Calculated properties

Crystal  Space group  Case  Method  Theoretical E_gap [eV]  experimental value
K2Ag2GeSe4  Fddd  -  HSEsol  1.93  K2Ag2GeSe4 (orthorhombic): band gap 2.0 eV
Ga1 N4 Sc2 Y1  R3m, No. 160  -  HSE06+D3(BJ)  1.56  -
hexagonal La2O3  -  under 9 GPa  DFT (PBE)  3.88  La2O3 (P-3m1) at ambient pressure: band gap 6.0 eV
Ca6N2PSb  P4/mmm  on the lattice of Ca6N2PAs  PBE0@PBE  2.14  -
Cu2 O1  Pn-3m, No. 224  (001) biaxial strain, ε = +2.4%  GW (G₀W₀@PBE)  0.92  unstrained Cu2 O1 (Pn-3m): band gap 2.17 eV (300 K, direct)
Mo1 Nb1  Pm-3m, No. 221  lattice parameters set to WMo values  MS2  0.00  -
Hf3 Sn1 Zr4  Pmm2, No. 25  under uniaxial strain of +4.5% in the [001] direction  RPBE  0.00  -
O5 Sb1 Ta1  I4mm, No. 107  -  LDA+U  1.79  -
La2 Ni1 P2 Se1  P-6m2, No. 187  -  DFT (PBEsol)  0.00  -
LaTiO2S  P4/mmm  at 12 GPa  AM05  0.00  -
3R-MoTe2  R3m  -  GW (G₀W₀@PBE)  0.96  MoTe2 (2H): band gap 1.0 eV (bulk, approximate value)
C2 Ge1 Pb2 Sn1  P3m1, No. 156  -  rev-vdW-DF2  0.00  -
Cd3 Ta1  I4/mmm, No. 139  under 8 GPa  DFT-LDA  0.00  -
CsLi3O2  P-3m1  -  HSE06+D3(BJ)  3.31  -
w-BN  -  -  DFT-LDA  4.92  BN (hexagonal, P63/mmc): band gap 6.4 eV (approximate)
Ge1 Pt3  C2/m, No. 12  -  DFT (PBE)  0.00  -
Bi1 Dy1 Pt1  F-43m, No. 216  (001) biaxial strain, ε = +0.5%  AM05+U  0.00  -
Mo1 N2 Nb1  P-6m2, No. 187  (0001) biaxial strain, ε = -2%  DFT (r2SCAN)  0.00  -
2H-WSSe  P63mc  -  DFT-LDA  0.78  WSSe (P3m1): optical gap 1.89 eV (film, 1 layer, 4 K, reflectance contrast and photoluminescence)
Au3 Ni3 Sn2  Pmm2, No. 25  -  DFT (PBE)  0.00  -
CsNaPdI2Br4  I-4m2  at 6 GPa  DFT-LDA  0.00  -
Hf1 Si4 V1 W2  Pm, No. 6  -  DFT (r2SCAN)  0.00  -
Cu3 Ge1 O4  C2/m, No. 12  lattice parameters set to Sn3GeO4 values  rev-vdW-DF2  0.00  -
Hf1 S2 Se2 Sn1  -  2D form, +1.5% equibiaxial in-plane strain  DFT (PBE)  0.00  -